Bi12HfO20 [I23] by r²SCAN → density 9.24 g/cm³, energy above competing phases 24 meV/atom, cohesive energy 4.23 eV/atom
LiMgZnAlS4 [Pc] by G0W0 with spin-orbit coupling → theoretical band gap 5.39 eV
TiNiCu2 [I4/mmm] by r²SCAN → root-mean-square Fermi velocity 3.39 10⁵ m/s, plasma frequency along a 4.59 eV, plasma frequency along b 4.59 eV, plasma frequency along c 2.23 eV
HgF2·H2O [P21/c] by r²SCAN → density 6.48 g/cm³, energy above competing phases 32 meV/atom, cohesive energy 2.93 eV/atom
Sr3Y68U2Mo11O144 [P-1] by r²SCAN → net magnetic moment 0.00 μB/atom
CaSc2Te4 [P2/m] by r2SCAN+rVV10 → bulk modulus 40 GPa
CaScMg7Sn [Cmcm] by r²SCAN → density 2.55 g/cm³, energy above competing phases 33 meV/atom, cohesive energy 2.32 eV/atom, states at Fermi level 0.43 per eV per atom
RbCu4P2 [R-3m] by r²SCAN → surface energy of the lowest termination of the easiest face 0.51 J/m², work function of the lowest termination of the easiest face 1.47 eV
La3SbO7 [Cmcm], point defect O(i) by r²SCAN → binding energy of one added O atom -0.67 eV, volume that one added O atom takes up 9.7 Å³, change of the cell's net moment with one O atom added 0.00 μB
Zn4PoSe3 (102) surface [I-42m] by r²SCAN → ionization energy 5.59 eV
Ir19Al16Si26 [I4/mmm] by r²SCAN → shear modulus 68 GPa, Young's modulus 182 GPa
pyrolusite (MnO2) by r2SCAN+U → density 5.21 g/cm³, energy above competing phases -71 meV/atom; vs experiment: density 5.03 g/cm³ (pyrolusite, 298 K)
Ba4Y2Cu7O14 [Cmmm] by r²SCAN → volume 14.0 Å³/atom
Be3N2 [Ia-3] by HSE → theoretical least direct gap 4.57 eV; vs experiment: Be3N2 (Ia-3): band gap 3.8 eV (film, ellipsometry)
VGeSi (001) surface [P4/nmm], slab: large by RPBE → adsorption energy of H by RPBE -0.10 eV, adsorption energy of OH by RPBE -0.15 eV, adsorption energy of H less that of OH by RPBE 0.05 eV
BaLuGaO4 [Pnma] by r2SCAN+rVV10 → density 6.37 g/cm³, energy above competing phases 59 meV/atom, cohesive energy 6.03 eV/atom
K4Ta2Se9 [P2_1/c] by r²SCAN → formation energy -1.07 eV/atom
MnIn23As8Se23Br [Cm] by HSE → theoretical band gap 0.93 eV
ZnRe2N4 [P6_3/mmc] by r²SCAN → energy above competing phases 25 meV/atom
SrLaMgTaO6 (011) surface [Pc] by r²SCAN → surface energy 1.49 J/m2
T′-phase Pr2CuO4 by r2SCAN+U+rVV10 (remark: 4f moments left out) → net magnetic moment 0.00 μB/atom
MgNiPt4Zn4 [P2_1/m] by r²SCAN → net magnetic moment 0.00 μB/atom
Ba2PtZn [R3m] by r2SCAN+rVV10 → volume 36.7 Å³/atom
LiCrSiO4 (101) surface [Pnma] by r²SCAN → surface energy 1.36 J/m2
SrLa2Sb5Se4S8 [P1] by r²SCAN → net magnetic moment 0.00 μB/atom
MnPt4 [P2/m], (001) surface by r²SCAN (remark: on (001), next to Pt) → barrier to splitting adsorbed H2 in r2SCAN 0.00 eV, transition-state energy for splitting H2 in r2SCAN -0.19 eV, energy of H2's fragments side by side in r2SCAN -0.79 eV
hcp Ag by r2SCAN+rVV10 → mean surface energy of the equilibrium shape 1.26 J/m², share of the equilibrium shape on its main form of face 31 %, flatness of the equilibrium shape 1, elongation of the equilibrium shape 1.02, sphericity of the equilibrium shape 0.97, formation energy of a 5 nm particle 0.171 eV per atom; vs experiment: Ag (Fm-3m): mean surface energy 1.14 J/m² (crystal-vapor)
tetragonal LaOF [P4/nmm] by r²SCAN → formation energy -4.16 eV/atom; vs experiment: LaOF (R-3m): formation enthalpy -1211 kJ/mol, or -4.184 eV/atom (powder, 298 K, oxide melt drop solution calorimetry)
V7Mn6Fe2 [P2/m] by r²SCAN → volume 13.0 Å³/atom
K2BaHgTe2 [P-3m1] by HSE → theoretical band gap 1.81 eV
WPt2 [Cmcm] by r²SCAN → volume 15.2 Å³/atom
NaBa2PI2 (01-12) surface [P-3m1] by band alignment in G0W0 (on r2SCAN's bands) → ionisation energy by G0W0 4.46 eV, electron affinity by G0W0 at the most stable face 1.76 eV